Within PBEsol, K4HgCS (space group R3m, No. 160) (-1% biaxial strain in the (0001) plane) is found to have a lattice constant a of 5.319 Å, a cell length c of 25.17 Å, a ρ_calc of 3.240 g/cm3, a mean nearest-neighbour distance of 2.689 Å, a shortest center-to-vertex distance in the Hg coordination polyhedron of 1.996 Å and a longest Hg bond length in the first coordination shell of 1.996 Å.
GaAlSb2 (space group P3m1, No. 156) (+2% biaxial strain in the (11-20) plane, other dimensions held) was studied in MACE-MPA-0 (machine-learned potential) (remark: without LO-TO splitting), where its ω_max(Γ) equals 263 cm^-1.
Within LDA, Ga4Te2SeS (space group P3m1, No. 156) (remark: without LO-TO splitting) is found to have an ω_max(Γ) of 305 cm^-1.
Experimentally, unstrained CaF2 (CaF2 type, Fm-3m) has a density of 3.18 g/cm³. calcium difluoride (CaF2) (space group Fm-3m, No. 225) (+0.5% uniaxial strain along [001]) was studied in PBE, where its ρ_calc equals 3.081 g/cm3, its mean nearest-neighbour distance equals 2.391 Å, its shortest center-to-vertex distance in the Ca coordination polyhedron equals 2.391 Å, its longest Ca bond length in the first coordination shell equals 2.391 Å and its mean strain normal to the load axis equals -0.104 %.
Within PBEsol, a 2D form of WSeTe is found to have a lattice constant a of 3.383 Å, a mean nearest-neighbour distance of 2.594 Å, a thickness between the outermost atoms of 3.492 Å, a shortest center-to-vertex distance in the W coordination polyhedron of 2.538 Å and a longest W bond length in the first coordination shell of 2.704 Å.
When unstrained HfO2 (monoclinic, P21/c) is measured, the band gap is 5.8 eV. Within PBEsol, tetragonal hafnium(IV) oxide (-1% biaxial strain in the (001) plane) is found to have a theoretical electronic band gap of 4.62 eV.
Within RPBE, NbZrTi2O8 (space group Pmm2, No. 25) (remark: doubtful: it includes the strain energy of another functional's geometry) is found to have a ΔHf of -2.83 eV/atom.
Experimentally, unstrained LiNbO3 (R3c) has a smallest direct gap of 4.12 eV (optical absorption). Within HSE06@PBE, rhombohedral lithium metaniobate (space group R3c, No. 161) (-1.5% biaxial strain in the (10-10) plane) is found to have a theoretical Eg^dir of 5.452 eV.
When AlN (P63mc) is measured, the volume is 10.43 Å³/atom (diffraction). wurtzite aluminium nitride (space group P63mc, No. 186) was studied in PET-MAD-S 1.6 (machine-learned potential), where its average volume per atom equals 10.4 A^3/atom.
EuFe4Pt4Al4 (space group I4/mmm, No. 139) was studied in PBE+U, where its magnetic moment per atom equals 0.21 Bohr magnetons per atom.
In the lab, TiN (Fm-3m) shows a bulk modulus of 292 GPa. rock-salt TiN (space group Fm-3m) was studied in PET-MAD-S 1.6 (machine-learned potential), where its bulk elastic modulus equals 252 GPa.
In the lab, unstrained Au5Sn (R32) shows a volume of 17.88 Å³/atom (diffraction). zeta′-Au5Sn (-4.5% uniaxial strain along [1-100]) was studied in PBE, where its average volume per atom equals 18.8 A^3/atom.